Computed values

1. MoTe2 (molybdenum ditelluride), ultrathin sheet: GGA-PBEsol IP 4.9 eV
2. AlGaN2 [#8], (100) biaxial strain, ε_∥ = -3.6%, ε_⊥ = 0: GLLB-SC average electron effective mass 0.28 mₑ
3. 4H-silicon [#194], +3% equibiaxial strain in (11-20): CHGNet 0.3.0 (machine-learned potential) volume 21 Å3/atom [experimental value: unstrained Si (Fd-3m): volume = 20.02 Å³/atom (300 K, diffraction)]
4. CdMg2Te6W [#59]: GGA-PBEsol DOS near E_F (about ±0.4 eV) 0.512 states/eV per atom, energy difference ΔE with respect to the Imm2 phase -32.43 meV per atom